DFT results

Formula; Symmetry; experimental value; Functional; Result
RhTaO4; I41md; -; DD-r2SCANH with spin-orbit coupling; calculated band gap 2.61 eV
rubidium potassium iron fluoride Rb₂KFeF₅; Fmmm, orthorhombic; -; r2SCAN+U; calculated least direct gap 2.87 eV
LaMnPO; P4/nmm; band gap = 1.0 eV (295 K, infrared transmission); r2SCANh; "band gap by r2SCANh 1.77 eV; excess of the least direct gap over the band gap by r2SCANh 0.06 eV"
IrSeI; F4̄3m, cubic; -; G0W0@r2SCAN (with r2SCAN's spin-orbit coupling added); "calculated least direct gap by G0W0 with spin-orbit coupling 1.66 eV; calculated excess of the least direct gap over the band gap by G0W0 with spin-orbit coupling 0.00 eV"
Li₂(OH)Cl; Pmma, orthorhombic; -; r2SCAN+rVV10; "density 1.98 g/cm³; energy above competing phases 10 meV/atom; cohesive energy 3.79 eV/atom"
silver iron chromium selenide AgFe₃CrSe₅; Cm, monoclinic; -; DFT-r2SCAN; volume 22.0 Å³ per atom
O3-NaScO2; R-3m; -; diffusion Monte Carlo on cohesion (with LDA's fixed nodes); cohesive energy by diffusion Monte Carlo 5.74 eV per atom
lithium cobalt chloride Li₅CoCl₈; Immm, orthorhombic; -; PBE+U; volume 19.7 Å³ per atom